FePO4-II
functional: PET-OMat-S (machine-learned potential)
volume: 11.2 Å³ per atom
expt.: FePO4 (P3121): volume 13.62 Å³/atom (173 K, diffraction)

Zn2As2O7 (C2/m)
functional: PBEsol
calculated smallest direct gap: 2.112 eV